1T-titanium diselenide was studied in PBE+D3(BJ), where its V/N equals 20 Å³ per atom. Measurements on it find a volume of 21.60 Å³/atom (diffraction).

Zn2SSe in C2 was studied in PET-OMAD-S+D3(BJ) (machine-learned potential), where its V/N equals 20 Å³ per atom.